Calculated properties

formula & space group & case & theory & calculated E$_{gap}$ [eV] & measured \\
\hline
PbSn2Zn2Te5 & I4mm & - & r2SCAN-L & 0.00 & - \\
ZnMgCo$_{4}$Hf$_{2}$ & #38 & - & DFT-LDA & 0.00 & - \\
PtSn$_{3}$S$_{2}$Se$_{6}$ & #10 & - & r2SCANh & 1.25 & - \\
CaF2-type iron disilicide & - & +1.5% biaxial strain in the (111) plane, other dimensions held & vdW-DF-cx & 0.00 & unstrained FeSi2 (β, Cmce): band gap = 0.86 eV (quasidirect) \\
Cu$_{2}$SO$_{3}$ & #14 & - & HSE06 hybrid DFT & 3.39 & - \\
TiGeO$_{4}$ & #82 & on the lattice of SiGeO4 & HSE06 hybrid DFT & 6.19 & - \\
Sc$_{3}$Ga$_{2}$InN$_{6}$ & #38 & +2% biaxial strain in the (001) plane & HSE06 hybrid DFT & 1.30 & - \\
bcc chromium & - & -1% biaxial strain in the (001) plane & OFR2 & 0.00 & unstrained Cr (Im-3m): band gap = 0 eV (a metal, no gap) \\